HSE gives InSb (indium monoantimonide) a computed smallest direct band-gap energy E$_{g}$,dir of 0.37 eV, a computed band gap in the presence of spin-orbit coupling of 0.10 eV and a computed lowest direct energy gap with spin–orbit effects of 0.10 eV. Measurements on InSb (F-43m) find a band gap of 0.24 eV (zinc blende) and a band gap of 0.18 eV (zincblende, 298 K).